At the DFT (PBEsol) level, tetragonal YSc₂Al₂N₅ [I4/mmm, #139] shows a volume of 11.0 Å^3/atom. At the r²SCAN+D3(BJ) level, rhombohedral BaBi₂O₄ [R3̄m, #166] shows a calculated band gap Eg of 2.59 eV. According to MS1, triclinic RuN₄ [P1̄, #2] (remark: doubtful: the average over energy may be far from the value at the Fermi level itself, and can even change the other way) has a DOS within ~0.2 eV of EF of 0.221 states/eV per atom. According to DFT (PBEsol), tetragonal Hf₂Ir₂CoNiAl₂ [P4̄m2, #115] has a net magnetic moment μ of 0.13 μ_B/atom. At the rMS-RPBEl level, hexagonal MnRhP [P6̄2m, #189] (remark: doubtful: it includes the strain energy of another functional's geometry) shows an enthalpy of formation of -0.67 eV atom⁻¹. According to DFT (PBEsol), a sheet of SnS2 has a CBM effective mass of 0.37 m₀. According to DFT (r2SCAN), monoclinic Sr₂YBiO₂Te₃ [Cm, #8] has an enthalpy of formation of -2.02 eV atom⁻¹. According to r²SCAN+D3(BJ), C6H2F4O2 [P21/c] (+3% biaxial strain in the (010) plane) has a minimum optical phonon frequency ω_min at the Γ point (imaginary modes negative) of 41.76 1/cm. At the TASK level, monoclinic Ni₃Pd₂Al [C2/m, #12] (on the lattice of Ni3Cu2Al) shows a DOS within ~0.2 eV of EF of 0.833 states/eV per atom. According to DD-r²SCANH, monoclinic C₂H₆Br₂SSe [P2₁/c, #14] (at 0.5 GPa) has a calculated band gap Eg of 4.18 eV. According to DFT (r2SCAN), tetragonal CoPtNi₂Si₄ [I4mm, #107] (-1.2% biaxial strain in the (001) plane) has a volume of 11.9 Å^3/atom. At the evGW0@r²SCAN level, rhombohedral GaAl₂B₂P₅ [R3m, #160] shows a calculated band gap Eg of 1.66 eV. At the DFT (PBEsol) level, tetragonal Pd₉Ni₂Au [P4/mmm, #123] (at 9 GPa) shows a lattice parameter a of 3.793 angstrom, a unit-cell parameter c of 11.32 angstrom, a mass density of 12.97 g/cm^3, a ⟨dNN⟩ of 2.642 angstrom, a minimum first-shell distance around Pd of 2.632 angstrom and a longest Pd–neighbour distance in the first coordination sphere of 2.758 angstrom. According to MACE-MPA-0 (machine-learned potential), orthorhombic KAg₂AsO₄ [I222, #23] (remark: without LO-TO splitting) has a maximum zone-center phonon frequency (no LO-TO splitting) of 714 1/cm. According to DFT (r2SCAN), tetragonal La₃Ni₂N₆ [I4/mmm, #139] (at 3 GPa) has a ΔV/V0 of -1.740 %. At the evGW0@r²SCAN level, orthorhombic Pb₂CdS₂Se [Imm2, #44] (+2.25% shear strain between [001] and [100]) shows a calculated band gap Eg of 1.15 eV. According to PET-MAD-S 1.6 (machine-learned potential), monoclinic LiGaSTe [Cc, #9] has a bulk modulus B0 of 37 GPa. According to hybrid DFT (HSE06), trigonal HgMg₇S₆Se₂ [P3m1, #156] has an enthalpy of formation of -1.34 eV atom⁻¹. At the sX-LDA level, cubic KRbU₂O₆ [Fm3̄m, #225] (+3% uniaxial strain along [111]) (remark: doubtful: the result may have an error that comes from the set-up or the analysis) shows a median of the optical transition energies of 10.30 eV. According to DFT (PBEsol), L21 Co₂FeAl has a DOS within ~0.2 eV of EF of 0.283 states/eV per atom, a mean Fermi velocity ⟨vF⟩ of 6.014 10⁵ m/s, a spin polarisation near the Fermi level of 49.82 %, a maximum atom-resolved spin moment of 2.690 Bohr magnetons, a magnetocrystalline anisotropy energy (MAE, easy axis positive) of 0.000 meV/atom and a MCA energy density (+ easy axis, − easy plane) of 0.000 MJ/m³. Experiment gives CoFe0.5Al0.5 (Pm-3m) an ordered moment of 2.68 μB (film, 10 nm, for Fe, 300 K, XMCD sum rules). At the rSCAN level, Ba2BiSb3Se8 [Cm] shows a CBM effective mass of 0.23 m₀. According to BEEF-vdW, Sr2Zn3Ge5 [P-4m2] has a volume of 22.6 Å^3/atom. At the vdW-DF-C09 level, cubic ZnNbF₆ [Fm3̄m, #225] (-1.5% biaxial strain in the (001) plane) (remark: doubtful: the average over energy may be far from the value at the Fermi level itself, and can even change the other way) shows a DOS within ~0.2 eV of EF of 1.792 states/eV per atom. According to rev-vdW-DF2, monoclinic MoSSe [Pm, #6] has a volume of 19.2 Å^3/atom. At the DFT (PBEsol) level, rock-salt UBi shows a volume of 30.4 Å^3/atom. In experiments on it, the volume is 32.22 Å³/atom (diffraction). At the r²SCAN+rVV10 level, RuF2Br2 [Cmmm] (remark: not the ground state) shows a volume of 19.6 Å^3/atom. According to DFT (r2SCAN), monoclinic B₅NPSb₃ [Cm, #8] has a mass density of 5.442 g/cm^3, a ⟨dNN⟩ of 1.937 angstrom, a lattice parameter a of 17.94 angstrom, a length of lattice vector b of 3.461 angstrom, a unit-cell parameter c of 4.728 angstrom and a ∠(a, c) of the conventional cell of 105.2 °. At the rVV10 level, monoclinic C₇H₄Cl₂O [P2₁, #4] (at 4 GPa) shows a volume of 10.3 Å^3/atom. Experiment gives C7H4Cl2O (P21) at ambient pressure a volume of 12.56 Å³/atom (120 K, diffraction). According to TM, CaIn2S4 [R3m] has a calculated band gap Eg of 1.12 eV. Experiment gives CaIn2S4 (Fd-3m) an optical gap of 2.03 eV (powder, direct, hydrothermal microspheres, UV-Vis DRS Tauc plot). According to LDA (VWN), rhombohedral TaB₃ [R3̄m, #166] has a DOS within ~0.2 eV of EF of 0.083 states/eV per atom. At the DFT (PBEsol) level, ScTi2In3 [Cmmm] shows a volume of 19.4 Å^3/atom. At the DFT (PBEsol) level, cubic Rb₂AuNiF₆ [Fm3̄m, #225] shows an enthalpy of formation of -1.90 eV atom⁻¹.